First-principles data

When TlInTe5 (I-4) (I-4 order with 33% unlike pairs) is calculated with PBE+D3(BJ), the mean atomic volume is 34.3 Å3/atom. We ran GGA-PBE on Ca2SrZr3O9 (P4/mmm) and found that its ΔE_f is -3.16 eV atom⁻¹. When alpha′-CoFe is calculated with GGA-PBEsol, the ΔE_f is -0.04 eV atom⁻¹. When C15 ZrMo2 (Fd-3m) (-0.8% uniaxial strain along [110]) is calculated with GGA-PBEsol, the mean atomic volume is 17.8 Å3/atom. Measurements on unstrained ZrMo2 (Fd-3m) find a volume of 18.20 Å³/atom (diffraction). We ran mBJ on α-germanium nitride (+1.5% biaxial strain in the (0001) plane) and found that its calculated minimum vertical band gap is 3.511 eV. When AlB2N2P (Cm) is calculated with GW (G0W0 from PBE), the calculated band gap is 2.36 eV. We ran RPBE on ScAlN2 (Pna21) (remark: doubtful: it includes the strain energy of another functional's geometry) and found that its ΔE_f is -1.32 eV atom⁻¹. When HfSiC2 (P3m1) (-2% uniaxial strain along [0001]) is calculated with HSE06@PBE, the calculated minimum vertical band gap is 2.350 eV. We ran PET-OMat-S (machine-learned potential) on ZrRuSi2 (P4/mmm) and found that its ΔE_f is -0.39 eV atom⁻¹. We ran MACE-MPA-0 (machine-learned potential) on Ni4GeSi3 (R3) (+3.6% shear strain between [11-20] and [0001]) and found that its E(ε) − E(0) is 2.278 meV/atom and its shearing stress (τ) is 1.749 GPa. When WMoSe4 (Pmma) (-1% biaxial strain in the (100) plane) is calculated with HSE06@PBE, the calculated band gap is 1.21 eV. As measured, Mo0.5W0.5Se2 (monolayer, P63/mmc) has an optical gap of 1.57 eV (monolayer, 300 K, photoluminescence). When Sn2CO6 (C222) is calculated with PW91 (remark: doubtful), the hole eff. mass (directional harmonic avg.) is 5.084 m_e. We ran HSE06@PBE on Pt3ZnO6 (Cmmm) (+1.5% uniaxial strain along [100]) and found that its calculated minimum vertical band gap is 1.276 eV. We ran GW (G0W0 from PBE) on rutile TiO2 (P42/mnm) (+3% uniaxial strain along [110]) and found that its calculated band gap is 3.26 eV. In the lab, unstrained TiO2 (rutile, P42/mnm) shows a band gap of 3.1 eV (bulk). We ran LDA on Al2NP (R3m) and found that its mean atomic volume is 14.7 Å3/atom. We ran GGA-PBE on a free-standing 2D crystal of Hf2Zr2Se3S5 (+1.5% biaxial strain in its plane) and found that its EA is 5.16 eV. When CdHgZnSe3 (Imm2) is calculated with AM05 (remark: doubtful: it includes the strain energy of another functional's geometry), the ΔE_f is -0.47 eV atom⁻¹. We ran PET-OMat-S (machine-learned potential) on Ni3Zn3Ge2 (Pm) and found that its lowest optical-branch frequency at the BZ center (negative for an imaginary mode) is 86.26 1/cm. When MgPd (Pm-3m) (on the lattice of MgAu) is calculated with BLYP, the calculated band gap is 0.00 eV. When Pb3SnO (Pm-3m) is calculated with optB88-vdW, the bulk modulus B is 53 GPa. When aluminum arsenide (+1.5% biaxial strain in the (001) plane) is calculated with GGA-PBEsol, the theoretical density is 3.639 g/cm^3, the average distance from each atom to its closest neighbor is 2.472 Å, the minimum first-shell coordination distance d_min of Al is 2.472 Å, the maximum first-shell bond length around aluminum is 2.472 Å and the strain perpendicular to the (001) plane is -1.547 %. As measured, unstrained AlAs (F-43m) has a density of 3.7 g/cm³. We ran PBE0 on ScZnAlC2 (P-4m2) (at 4.5 GPa) and found that its calculated minimum vertical band gap is 2.136 eV. We ran PET-OMat-S (machine-learned potential) on Pb2ZrTiO6 (I4/m) (+2% biaxial strain in the (110) plane) and found that its mean atomic volume is 13.8 Å3/atom. We ran GGA-PBE on LuGa2AlO6 (Cm) and found that its CBM effective mass is 0.31 m_e.